Simulation summary

## monoclinic IrSbS (P21/c), no spin
r²SCAN results
volume: 19 Å³ per atom
lab value: IrSbS (Pca21): volume = 18.23 Å³/atom (diffraction)

## Mg3Al4Si3N10 (P1)
r²SCAN results
density: 3.19 g/cm³
energy above competing phases: 29 meV/atom
cohesive energy: 5.51 eV/atom

## Li5PrZnSb3 (R3m)
r2SCAN+rVV10 results
volume: 20 Å³ per atom

## Mg7Fe4O8(OH)10 (P-3m1)
r2SCAN+rVV10 results
formation energy: -1.9 eV per atom

## rhombohedral K3B6O10Cl (R3m)
r²SCAN results
bulk modulus: 57 GPa

## tetragonal Cs2MnF5 (P4/mmm)
r2SCAN+U results
formation energy: -3.0 eV per atom

## tetragonal K2NiO2 (I4/mmm)
r2SCAN+rVV10 results
bulk modulus: 37 GPa

## rhombohedral Ge2Te3 (R3)
r2SCAN+rVV10 results
volume: 48 Å³ per atom

## monoclinic CuCoO2 (C2/m)
r2SCAN+U results
volume: 10 Å³ per atom
lab value: CuCoO2 (R-3m): volume = 10.05 Å³/atom (diffraction)

## cubic LiYb2Pb (Fm-3m)
r²SCAN results
volume: 27 Å³ per atom

## rhombohedral CuNiMn3O8 (R3m), element: Li
r2SCAN+U results
mean binding energy of Li in the voids: 4.26 eV per atom
mean voltage on filling with Li: 4.26 V
swelling on filling with Li: 1.3 %
energy above rivals once filled with Li: 9 meV per atom
mean voltage of filling it with Li: 4.26 V

## hexagonal Cr2Ru2C (P63/mmc)
r²SCAN results
density: 9.43 g/cm³
energy above competing phases: 112 meV/atom
cohesive energy: 5.33 eV/atom
states at Fermi level: 0.70 per eV per atom

## orthorhombic Sr2ZnF6 (Cmce)
r²SCAN results
volume: 13 Å³ per atom

## Mg2VB6 (R-3m)
r²SCAN results
largest atomic moment: 1.60 μB
magnetisation: 0.00 T
size of the spin polarisation at Fermi level: 0.0 %
lead of parallel spins over the best other order: -68 meV per magnetic atom

## rhombohedral SrLaMn2O6 (R32)
r²SCAN results
largest atomic moment: 2.97 μB
magnetisation: 0.71 T
size of the spin polarisation at Fermi level: 100 %
lead of parallel spins over the best other order: 16.6 meV per magnetic atom

## CsPb2IBr4 (I4/mcm)
r2SCAN+rVV10 results
formation energy: -1.2 eV per atom

## monoclinic Pd4BiSb12 (P21)
r²SCAN results
shear modulus: 25 GPa
Young's modulus: 62 GPa

## CaGa2Te2Br2 (P3m1), no spin
r2SCAN+rVV10 results
formation energy: -1.2 eV per atom

## monoclinic NaAgP2S6 (C2)
HSE06 results
calculated band gap: 2.5 eV

## tetragonal K5Ni2F12 (P4/m)
r2SCAN+U results
remark: the magnetic order is undecided
largest atomic moment: 0.91 μB
magnetisation: 0.00 T
lead of parallel spins over the best other order: 0.0 meV per magnetic atom

## monoclinic Mn7Rh2 (C2/m)
r²SCAN results
largest atomic moment: 3.83 μB
magnetisation: 0.38 T
size of the spin polarisation at Fermi level: 0.0 %
lead of parallel spins over the best other order: -247.3 meV per magnetic atom

## orthorhombic TaNiAs (Pnma)
r²SCAN results
volume: 14 Å³ per atom

## Cs2Cr2Cl5F (Cc)
r2SCAN+U+rVV10 results
formation energy: -2.0 eV per atom

## LiAlO2 (I41/amd)
r2SCAN0 results
formation energy: -3.0 eV per atom
lab value: LiAlO2 (γ, P41212): formation enthalpy = -1188.7 kJ/mol (298.15 K, solution calorimetry)